Calculated properties

## WMoAl10 intermetallic [P312]
LDA results
remark: doubtful: it includes the strain energy of another functional's geometry
formation energy per atom: -0.2 eV per atom

## lead zirconate titanate 50/50 [I4mm], biaxially strained by +2% in the (001) plane
PBEsol results
harmonic average of the effective mass of holes over crystal directions: 0.531 m_0
energy difference ΔE with respect to the unstrained lattice: 7.422 meV per atom
mean in-plane stress (negative in compression): 4.679 GPa

## Mn3Fe3Sn2 intermetallic [P-6m2], biaxially strained by +1.5% in the (0001) plane
PBE results
a-axis lattice constant: 5.560 Å
lattice parameter c: 4.229 Å
ρ_calc: 8.357 g cm⁻³
avg. NN distance rNN: 2.548 Å
minimum distance from Sn to its nearest neighbors: 2.758 Å
longest Sn bond length in the first coordination shell: 2.786 Å

## Hg3S2Se [P3m1]
PBE results
formation energy per atom: -0.2 eV per atom

## magnesium iron oxide MgFeO2 [R-3m], ε_[1-100] = +2%, uniaxial
LDA results
density of states within about 0.2 eV of the Fermi energy: 0.450 states/eV per atom
mean Fermi velocity ⟨vF⟩: 1.919 10⁵ m/s
DOS spin polarization near EF: -100 %
highest spin moment of any atom: 3.650 μB

## cubic lead(II) zirconate [Pm-3m]
LAK results
mean atomic volume: 15 Å^3/atom
experimental value: PbZrO3 (Pbam): volume 14.25 Å³/atom (300 K, diffraction)

## Li2CaGeO4 [I-42m], -1% biaxial strain in the (001) plane
PBEsol results
lowest zone-center optical phonon frequency (negative if imaginary): 180.7 cm-1
average ε∞: 3.363

## beryllium copper oxide BeCu3O4 [Cm]
PBE results
density of states within about 0.2 eV of the Fermi energy: 0.686 states/eV per atom
DOS spin polarization near EF: -7.80 %
highest spin moment of any atom: 0.501 μB